Calculated properties

Calculations on neutral antisite manganese on the selenium sublattice (MnSe) in MnNiSe₂O₈ (P3̄m1, no. 164) (36-atom cell) with SCAN+rVV10 (remark: not the ground state; doubtful: the run may have ended in a false, metastable or unconverged electronic or spin state) yield a calculated largest E_g near the Fermi energy of 1.301 eV and a calculated energy gap between occupied and unoccupied states of 0.000 eV.
Calculations on Be₂Zn₅S₄Se₃ (R3m, no. 160) with AK13 yield a calculated largest E_g near the Fermi energy of 3.440 eV and a calculated energy gap between occupied and unoccupied states of 3.440 eV.
Calculations on I substituting for S (next to 4 Hg) in Hg3ZnS2Se2 (Pmm2) (1 in 8) with HSE06 yield a calculated largest E_g near the Fermi energy of 0.487 eV and a calculated energy gap between occupied and unoccupied states of 0.000 eV.
Calculations on a cadmium dopant on a magnesium site (CdMg) in magnesium nitride (Ia3̄, no. 206) (1 in 24) with r2SCAN yield a calculated largest E_g near the Fermi energy of 1.938 eV and a calculated energy gap between occupied and unoccupied states of 1.938 eV. Experimentally, undoped Mg3N2 (anti-bixbyite, Ia-3) has a band gap of 2.8 eV.
With HSE06, we obtain for a neutral O vacancy (site 1 of 2) in La2NiGaO6 (C2/m) (40-atom cell) a calculated largest E_g near the Fermi energy of 0.994 eV, a calculated energy gap between occupied and unoccupied states of 0.071 eV and a largest local magnetic moment (spin contribution) of 1.430 μB.
Calculations on neutral interstitial hydrogen (Hᵢ) in rubidium copper trichloride (C2/c, no. 15) (40-atom cell) with PBEsol yield a calculated largest E_g near the Fermi energy of 2.925 eV and a calculated energy gap between occupied and unoccupied states of 0.000 eV.
With r2SCAN+D3(BJ)-ATM, we obtain for LaAuS₂ (Pbcm, no. 57) a calculated largest E_g near the Fermi energy of 1.541 eV and a calculated energy gap between occupied and unoccupied states of 1.541 eV.
Calculations on a neutral Sn vacancy in Zn2SnSiN4 (I-4) (40-atom cell) with CAM-B3LYP yield a calculated largest E_g near the Fermi energy of 4.764 eV, a calculated energy gap between occupied and unoccupied states of 4.764 eV, a net spin magnetization integrated over the cell of 4 μB and a largest local magnetic moment (spin contribution) of 0.638 μB.
With HSE06, we obtain for Rb₃RhF₆ (P1̄, no. 2) a calculated largest E_g near the Fermi energy of 4.719 eV and a calculated energy gap between occupied and unoccupied states of 4.719 eV.
Calculations on a neutral F interstitial in Cu2GaAlO4 (Pmma) (32-atom cell) with CAM-B3LYP yield a calculated largest E_g near the Fermi energy of 1.481 eV, a net spin magnetization integrated over the cell of 1 μB and a largest local magnetic moment (spin contribution) of 0.407 μB. When undoped CuAl0.5Ga0.5O2 (alloy, R-3m) is measured, the band gap is 2.84 eV (optical absorption).
Calculations on Ca₆GeO₈ (Fm3̄m, no. 225) with B3PW91 yield a calculated largest E_g near the Fermi energy of 4.685 eV and a calculated energy gap between occupied and unoccupied states of 4.685 eV.
With r2SCAN+rVV10, we obtain for Ga substituting for In in Mg2AgInTe4 (I-42m) (1 in 4) a calculated largest E_g near the Fermi energy of 1.606 eV and a calculated energy gap between occupied and unoccupied states of 1.606 eV.
Calculations on a sheet of BiIn2SbTe6 with r2SCAN yield a calculated largest E_g near the Fermi energy of 0.499 eV and a calculated energy gap between occupied and unoccupied states of 0.499 eV.
Calculations on neutral antisite sulfur on the manganese sublattice (SMn) (site 1 of 2) in graţianite (MnBi₂S₄) (28-atom cell) with r2SCAN50 (remark: not the ground state; doubtful) yield a calculated largest E_g near the Fermi energy of 1.895 eV.
With RS-DDH, we obtain for a cadmium dopant on a gallium site (CdGa) in Ga₂Ti₂O₇ (P2₁/c, no. 14) (1 in 8) (remark: doubtful) a calculated largest E_g near the Fermi energy of 3.086 eV.
Calculations on an iridium dopant on a magnesium site (IrMg) in wurtzite magnesium telluride (P6₃mc, no. 186) (2.78% Ir) with r2SCANh yield a calculated largest E_g near the Fermi energy of 1.715 eV, a calculated energy gap between occupied and unoccupied states of 1.715 eV, a net spin magnetization integrated over the cell of 3 μB and a largest local magnetic moment (spin contribution) of 1.753 μB. In the lab, undoped MgTe (β, wurtzite, P63mc) shows a band gap of 3.49 eV (direct).
Calculations on a hafnium dopant on an indium site (HfIn) in AgInSiSe₄ (I4̄, no. 82) (1 in 5) with DD-PBE0 yield a calculated largest E_g near the Fermi energy of 1.673 eV, a calculated energy gap between occupied and unoccupied states of 0.572 eV, a net spin magnetization integrated over the cell of 1 μB and a largest local magnetic moment (spin contribution) of 0.428 μB.
With HSE06, we obtain for LaInOSe2 (Aem2) a calculated largest E_g near the Fermi energy of 1.845 eV and a calculated energy gap between occupied and unoccupied states of 1.845 eV.
Calculations on a neutral missing oxygen atom (VO) (site 7 of 7) in sodium pyrosulfate (P1̄, no. 2) (44-atom cell) with BLYP yield a calculated largest E_g near the Fermi energy of 4.741 eV and a calculated energy gap between occupied and unoccupied states of 4.741 eV.
Calculations on an oxygen dopant on a fluorine site (OF) (site 1 of 3) in ZnInF₅ (C2/c, no. 15) (1 in 20) with HSE06 yield a calculated largest E_g near the Fermi energy of 3.434 eV, a calculated energy gap between occupied and unoccupied states of 3.434 eV, a net spin magnetization integrated over the cell of 1 μB and a largest local magnetic moment (spin contribution) of 0.875 μB.
With r2SCAN0, we obtain for VOF2 (P21/c) (remark: doubtful) a calculated largest E_g near the Fermi energy of 4.440 eV.
Calculations on a molybdenum dopant on a silicon site (MoSi) in orthorhombic silicon diselenide (Ibam, no. 72) (1 in 12) with HSE06+D3(BJ) (remark: doubtful) yield a calculated largest E_g near the Fermi energy of 1.471 eV. As measured, undoped SiSe2 (phase not stated) has a band gap of 2.4 eV.
Calculations on AgGaTe2 (I-42d) with HLE17 yield a calculated largest E_g near the Fermi energy of 0.818 eV and a calculated energy gap between occupied and unoccupied states of 0.818 eV. In experiments on it, the band gap is 1.32 eV (chalcopyrite, 300 K).
Calculations on Ag2In2SSe3 (C2) with HSE06 yield a calculated largest E_g near the Fermi energy of 1.111 eV and a calculated energy gap between occupied and unoccupied states of 1.111 eV.